* monoclinic Cu2SiS3 (Cc): HSE06 hybrid DFT calculated least direct gap 2.46 eV; vs observed: band gap = 2.56 eV (powder)
* BaAgNpN3 (Cmcm): r2SCAN meta-GGA calculated least direct gap 0.80 eV
* cuprous ferrite (Cc): r2SCANh calculated least direct gap 1.43 eV, density 5.41 g/cm³; vs observed: CuFeO2 (delafossite, R-3m): density = 5.41 g/cm³ (natural mineral)
* PbBi4Te4S3 (P-3m1): HSE06 hybrid DFT calculated least direct gap 0.69 eV
* Cs3Au3Bi2 (R-3m): HSE06 hybrid DFT calculated least direct gap 1.76 eV
* tricalcium aluminate (I4/mmm): HSE06 hybrid DFT calculated least direct gap 4.40 eV
* arsenic trioxide (Fdd2): HSE06 hybrid DFT calculated least direct gap 5.25 eV; vs observed: As2O3 (monoclinic, P21/c): band gap = 4.0 eV
* CuSbSe2 (P-3m1): HSE06 hybrid DFT calculated least direct gap 0.57 eV
* ScSeBr (P3m1): HSE06 hybrid DFT calculated least direct gap 3.62 eV
* RhSbSe (P213): HSE06 hybrid DFT calculated least direct gap 1.54 eV
* α-sodium ferrite: HSE06 hybrid DFT calculated least direct gap 3.70 eV, density 4.35 g/cm³; vs observed: NaFeO2 (phase not stated): density = 4.05 g/cm³
* aluminum telluride (Cc): HSE06 hybrid DFT calculated least direct gap 2.22 eV, calculated band gap with spin-orbit coupling 1.93 eV; vs observed: Al2Te3 (hexagonal, P63mc): band gap = 2.2 eV; Al2Te3 (phase not stated): band gap = 2.4 eV